Calculated properties

Calculations on Hf3N2O3 (space group No. 63) (P = 4 GPa) with PET-OMat-S (machine-learned potential) yield a volume of 13.8 Å³/atom.

Calculations on Si2CGe (space group No. 160) (+1% uniaxial deformation along [0001]) with MACE-MPA-0 (machine-learned potential) yield a volume of 14.8 Å³/atom.

As measured, unstrained AlN (P63mc) has a volume of 10.43 Å³/atom (diffraction). Calculations on AlN (-2.4% uniaxial deformation along [11-20]) with PET-MAD-S 1.6 (machine-learned potential) yield a volume of 10.3 Å³/atom.

Calculations on Sn2Co2CuAg3 (space group No. 38) with CHGNet 0.3.0 (machine-learned potential) yield a volume of 16.6 Å³/atom.

With MACE-MPA-0 (machine-learned potential), we obtain for ordered Al0.5Ga0.5F3 (space group No. 148) ((0001) in-plane biaxial strain of +1.5%) a volume of 12.3 Å³/atom.

With DFT-LDA, we obtain for CSnO4 (space group No. 166) (P = 8 GPa) a volume of 15.2 Å³/atom.

Calculations on Ni6FeMn (space group No. 123) ((110) in-plane biaxial strain of +1.2%) with PET-OMat-S (machine-learned potential) yield a volume of 11.3 Å³/atom.

Calculations on Li6NCl3 (space group No. 87) with r2SCAN meta-GGA yield a volume of 15.5 Å³/atom.

Calculations on GaAl2P2As (space group No. 156) with PET-OMAD-S (machine-learned potential) yield a volume of 21.1 Å³/atom.

With r²SCAN+SOC, we obtain for InAl2As2Bi (space group No. 156) a volume of 27.5 Å³/atom.

With DFT (PBEsol), we obtain for ZrTi7N8 (space group P2/m) (+3.6% uniaxial strain along [001]) a volume of 9.8 Å³/atom.

With MACE-MPA-0 (machine-learned potential), we obtain for LaTiAl2O6 (space group I-42m) (at 1.5 GPa) a volume of 10.2 Å³/atom.

Measurements on unstrained HfO2 (P21/c) find a volume of 11.53 Å³/atom (diffraction). Calculations on monoclinic HfO2 (space group P21/c) (-0.75% biaxial strain in the (001) plane) with MACE-MPA-0 (machine-learned potential) yield a volume of 11.7 Å³/atom.

Measurements on GaP (F-43m) find a volume of 20.24 Å³/atom (diffraction). With GFN1-xTB (tight binding), we obtain for GaP a volume of 22.5 Å³/atom.

Calculations on Ga4PN3 (space group No. 215) with GFN1-xTB (tight binding) yield a volume of 15.2 Å³/atom.

Calculations on ordered PbSi0.5Ge0.5N2 (space group No. 156) ((0001) in-plane biaxial strain of +2%) with r²SCAN+rVV10 yield a volume of 16.4 Å³/atom.